Calculated properties

Calculations on zinc-blende AlP (F-43m, #216) (under 8 GPa pressure) with PET-MAD-S 1.6 (machine-learned potential) yield a cell volume per atom of 18.9 Å3/atom.

Calculations on trigonal ordered Ga0.5Al0.5P (P3m1, #156) with DFT (PBEsol) yield a cell volume per atom of 20.3 Å3/atom.

Calculations on bcc Ta (+1% biaxial strain parallel to (001)) with PET-OMAD-S (machine-learned potential) yield a cell volume per atom of 17.7 Å3/atom. As measured, unstrained Ta (Im-3m) has a volume of 18.01 Å³/atom (diffraction).

Calculations on Heusler AlCu2Zr (Fm-3m, #225) with DFT (PBEsol) yield a cell volume per atom of 14.7 Å3/atom.